In experiments on TiO2 (TiO2(B)), the band gap is 3.0 eV (n-type). According to GLLB-SC, titanium dioxide (TiO2) in P2_1/c, #14 (in the unit cell of HfO2) (remark: doubtful: a control may not isolate what it is meant to, or may not be quite as described) has a calculated band gap of 4.60 eV.
As measured, unstrained ZrTiO4 (alloy, Pbcn) has a band gap of 3.65 eV (diffuse reflectance at room temperature). According to GW (G0W0 from PBE), zirconium titanate (ZrTiO4) in Cmmm, #65 (under uniaxial strain of +1.5% in the [001] direction) has a calculated band gap of 3.37 eV.
Experimentally, PdP2 (C2/c) has a band gap of 0.65 eV. At the WC level, palladium diphosphide (PdP2) in C2/c, #15 shows a calculated band gap of 0.24 eV.
Experimentally, Si0.5Ge0.5 (alloy, amorphous) has an optical gap of 1.45 eV (film, hydrogenated a-Si,Ge:H, about 50 at.% Ge, glow discharge, Tauc plot). At the PBE level, SiGe in R3m, #160 (under biaxial strain of +1% in the (11-20) plane) shows a calculated band gap of 0.43 eV.